Simulation summary

Task: estimate the DFT-HSE06 result for orthorhombic TaVB4 (No. 71).
Answer: volume 8.4 Å³/atom

Task: estimate the r2SCAN+rVV10 result for monoclinic Sr4SeSBr4 (No. 12).
Answer: volume 33.2 Å³/atom

Q: What does MACE-MPA-0 (machine-learned potential) give for antiperovskite Co3MgC?
A: The volume is 10.7 Å³/atom.

Q: What does DFT-PBEsol give for monoclinic AgSi (No. 11)?
A: The volume is 16.7 Å³/atom.

Q: What does HSE03+SOC give for rhombohedral HfCuNi3Zn (No. 160)?
A: The volume is 12.9 Å³/atom.

Task: estimate the DFT-PBEsol result for CuAu-ordered CuGaS2 (P-4m2) (remark: doubtful: two programs disagree under PBEsol).
Answer: volume 18.3 Å³/atom
As measured, CuGaS2 (I-42d) has a volume of 18.72 Å³/atom (diffraction).

Q: What does MACE-MPA-0 (machine-learned potential) give for orthorhombic SrMg2Si2O7 (No. 44)?
A: The volume is 11.3 Å³/atom.

Q: What does HISS+SOC give for InGa3Al2Sb6 (Cm)?
A: The volume is 29.5 Å³/atom.

Task: estimate the PET-OMat-S+D3(BJ) (machine-learned potential) result for orthorhombic OsAsSb (No. 31).
Answer: volume 19.1 Å³/atom

Task: estimate the DFT-r2SCAN result for MoCu3Zn2 (P4/mmm).
Answer: volume 12.8 Å³/atom

Q: What does DFT-PBEsol give for orthorhombic Mg3S2Se (No. 71)?
A: The volume is 18.3 Å³/atom.

Task: estimate the DFT-PBEsol result for monoclinic SnGe5S2Te4 (No. 8) (-2% uniaxial strain along [100]) (remark: doubtful: the cells may differ in a second way, such as a distortion that only some of them made, so their differences needn't come from the stated change).
Answer: volume 24.8 Å³/atom

Task: estimate the TM result for zinc-blende magnesium selenide (No. 216) (-1.2% biaxial strain in the (111) plane).
Answer: volume 25.6 Å³/atom

Q: What does DFT-r2SCAN give for BaCaAuP (F-43m)?
A: The volume is 26.9 Å³/atom.

Task: estimate the r2SCAN+SOC result for orthorhombic Nb4C3N (No. 42).
Answer: volume 11.4 Å³/atom

Q: What does PBEsol+U give for Fr2MoCuI6 (Fm-3m) (remark: not the ground state)?
A: The volume is 35.9 Å³/atom.